{"formula": "C6H5IN2", "sg": "P-1", "xc": "LDA", "remark": "doubtful", "electron effective mass m* [m0]": 5.67}
{"formula": "Li2CrBr4", "sg": "C2/m", "case": "+1.6% equibiaxial strain in (010), other strain components zero", "xc": "r2SCAN", "electron effective mass m* [m0]": 1.73}
{"formula": "K3AlF6", "sg": "I4/m", "xc": "HSE06", "electron effective mass m* [m0]": 0.55}
{"formula": "Al2Si2O7", "sg": "P2_1/c", "xc": "vdW-DF-cx", "electron effective mass m* [m0]": 0.43}
{"formula": "LiSrHfNbO6", "sg": "F-43m", "xc": "r2SCAN", "electron effective mass m* [m0]": 0.52}
{"formula": "AgScSiSe4", "sg": "I-4", "xc": "HSE06", "electron effective mass m* [m0]": 0.72}
{"formula": "VS2H", "sg": "R3m", "case": "+3% axial strain along [1-100] at fixed cross-section", "xc": "rVV10", "remark": "doubtful", "electron effective mass m* [m0]": 1.76}
{"formula": "Bi2S2Se", "sg": "Pnnm", "xc": "TASK", "remark": "doubtful", "electron effective mass m* [m0]": 0.21}
{"formula": "BaHfSb2O8", "sg": "C2/m", "case": "-1.5% biaxial strain parallel to (001)", "xc": "PBEsol", "electron effective mass m* [m0]": 0.45}
{"formula": "ZnO", "case": "[11-20], [1-100] shear strain component = +1.5%", "xc": "LDA", "electron effective mass m* [m0]": 0.15, "measured": "unstrained ZnO (P63mc): electron mass = 0.24 mₑ"}
{"formula": "Li4IrO4", "sg": "I4/m", "xc": "PBEsol", "remark": "not the ground state; doubtful", "electron effective mass m* [m0]": 3.54}
{"formula": "CdS", "sg": "P3m1", "xc": "r2SCAN", "electron effective mass m* [m0]": 0.15, "measured": "CdS (phase not stated): electron mass = 0.204 m_e (300 K, zincblende and wurtzite not distinguished)"}
{"formula": "C4H4GaI3N2", "sg": "P-1", "case": "-2.4% biaxial strain in the (010) plane", "xc": "rVV10", "remark": "doubtful", "electron effective mass m* [m0]": 2.93}
{"formula": "BaSnHf2O6", "sg": "Fm-3m", "xc": "r2SCAN", "electron effective mass m* [m0]": 0.37}
{"formula": "tungstenite (WS2)", "sg": "P6_3/mmc", "case": "[11-20], [1-100] shear strain component = +3.6%", "xc": "MVS", "remark": "doubtful", "electron effective mass m* [m0]": 0.56}
{"formula": "K2NaGeOF5", "sg": "I4mm", "case": "+2.25% equibiaxial strain in (110), other strain components zero", "xc": "r2SCAN", "electron effective mass m* [m0]": 0.58}
{"formula": "K3Rb3H4Cl2", "sg": "C2", "xc": "vdW-DF2", "electron effective mass m* [m0]": 0.64}
{"formula": "PbAg2GeO4", "sg": "I222", "case": "at 4 GPa", "xc": "mTASK", "electron effective mass m* [m0]": 0.69}
{"formula": "CaHfNb2O8", "sg": "I-4m2", "xc": "rSCAN", "electron effective mass m* [m0]": 0.83}
{"formula": "Cu2TeI6", "sg": "R-3", "xc": "rVV10", "remark": "doubtful", "electron effective mass m* [m0]": 0.45}
{"formula": "Mg2AlSbN4", "sg": "Pmn2_1", "case": "+1.5% axial strain along [001] at fixed cross-section", "xc": "r2SCAN", "electron effective mass m* [m0]": 0.25}
{"formula": "SrPb2SnTe3S", "sg": "Pm", "case": "-2% uniaxial deformation along [100]", "xc": "r2SCAN", "electron effective mass m* [m0]": 0.34}
{"formula": "Li2SnF6", "sg": "R3", "xc": "PBEsol+D3", "electron effective mass m* [m0]": 0.86}
{"formula": "Li3N", "sg": "P6/mmm", "case": "+1.2% biaxial strain in the (0001) plane", "xc": "TASK", "electron effective mass m* [m0]": 0.34}